First-principles data

When a (001) slab of MoAlB MAB phase (Cmcm) (7.7 Å film) is calculated with DFT-r2SCAN, the density of states within about 0.2 eV of the Fermi level is 0.455 states/eV per atom.

When Sr2Ba2IrRhO8 (Amm2) is calculated with DFT-PBEsol, the density of states within about 0.4 eV of the Fermi level is 0.462 states/eV per atom, the spin polarisation near the Fermi level is -15.94 % and the largest spin moment on one atom is 0.521 μB.

We ran rev-vdW-DF2 on the neutral point defect Ge(Pt) (site 3 of 5) in Pt7PdGeSi7 (Pm) (32-atom cell) and found that its density of states within about 0.4 eV of the Fermi level is 0.286 states/eV per atom.

We ran PBE+D3(BJ) on a (0001) slab of beta-germanium(IV) nitride (7.7 Å film) (remark: doubtful: it includes the strain energy of another functional's geometry) and found that its surface energy is 2.24 J/m².

When Si5Ge3 (P-43m) is calculated with DFT-PBE, the formation energy is 0.02 eV per atom.

When TiAl3O6 (R3) is calculated with MACE-MPA-0 (machine-learned potential), the volume is 9.2 Å³ per atom.

When Bi2Te2Se (R-3m) is calculated with r2SCAN+D3(BJ) (remark: doubtful: it includes the strain energy of another functional's geometry), the formation energy is -0.34 eV per atom. In the lab, Bi2Te2Se (R-3m) shows a formation enthalpy of -112 kJ/mol.

When manganese(II) telluride (Cmcm) is calculated with DFT-HSE06, the largest spin moment on one atom is 4.324 μB. When MnTe (NiAs type, P63/mmc) is measured, the ordered moment is 5 μB (for Mn).

When a sheet of HfTiS6 (Pm) (2 layers) is calculated with PBE+D3(BJ), the mean distance to the nearest neighbour is 2.301 Å, the height between the outermost atoms is 14.53 Å and the mean spacing of the layers is 8.746 Å.

We ran LAK on a (110) slab of cubic gallium antimonide (10.8 Å film) and found that its calculated band gap is 0.78 eV. In the lab, bulk GaSb (zinc blende, F-43m) shows a band gap of 0.81 eV (0 K, temperature-dependent photoluminescence).

We ran DFT-PBE on the (10-10) surface of NaInO2 (R-3m) (3.8 Å film) and found that its mean distance to the nearest neighbour is 2.165 Å, its distance between the film's outermost nuclei is 4.045 Å and its shortest distance between two atoms is 2.034 Å.

When hexagonal close-packed technetium is calculated with DFT-PBEsol, the volume is 14.0 Å³ per atom. In experiments on it, the volume is 14.30 Å³/atom (diffraction).